| Formula | Symmetry | Case | measured | Theory | Volume [Å³ per atom] |
|---|---|---|---|---|---|
| trigonal GeSi<sub>2</sub> | P-3m1 | external pressure of 2 GPa | - | PBEsol | 20.4 |
| As2Se3 | P-3m1 | at 1 GPa | As2Se3 (P21/c) at ambient pressure: volume 25.93 Å³/atom (diffraction) | PBEsol+D3 | 22.6 |